Simulation summary

Q: What does r2SCAN meta-GGA give for Cr1 Ir1 Ta2 (P4/mmm) (under an applied pressure of 4 GPa)?
A: The volume is 15.1 Å³ per atom.

Q: What does AM05 give for Ca5 O6 V1 (C2/m) (remark: not the ground state)?
A: The volume is 12.8 Å³ per atom.

Task: estimate the PET-OMAD-S (machine-learned potential) result for Pb2 S1 Se1 (C2/m).
Answer: volume 27.1 Å³ per atom

Q: What does r2SCAN meta-GGA give for Cu2 In1 Zr1 (Pmmm)?
A: The volume is 16.8 Å³ per atom.
In the lab, Cu2 In1 Zr1 (Fm-3m) shows a volume of 16.15 Å³/atom (diffraction).

Q: What does r2SCAN+SOC give for Zr3Sc3Ru2Pd4 (I4/mmm) (-1.6% biaxial strain in the (110) plane)?
A: The volume is 17.4 Å³ per atom.

Q: What does DFT (PBEsol) give for Cs1 Hg1 Na1 O2 (I4mm)?
A: The volume is 23.5 Å³ per atom.

Q: What does PET-MAD-S 1.6 (machine-learned potential) give for Hg1 Ni1 (Pm-3m)?
A: The volume is 15.1 Å³ per atom.
As measured, Hg1 Ni1 (P4/mmm) has a volume of 13.99 Å³/atom (diffraction).

Task: estimate the PET-OMat-S (machine-learned potential) result for NiAs-type NbS (P63/mmc) (started as NiAs type).
Answer: volume 15.7 Å³ per atom
Experimentally, it has a volume of 15.42 Å³/atom (diffraction).

Task: estimate the DFT (PBEsol) result for Cd1 Pb1 Te2 (Pmc21).
Answer: volume 38.3 Å³ per atom

Task: estimate the HSE06 hybrid DFT result for InAl5GaP4Sb3 (Cm).
Answer: volume 24.5 Å³ per atom

Task: estimate the r2SCAN+SOC result for Mg3 S5 Sn3 Te1 (P3m1).
Answer: volume 28.8 Å³ per atom

Task: estimate the HSE06+D3(BJ) result for CdI2-type HfS2 (+1% (0001) biaxial strain).
Answer: volume 21.3 Å³ per atom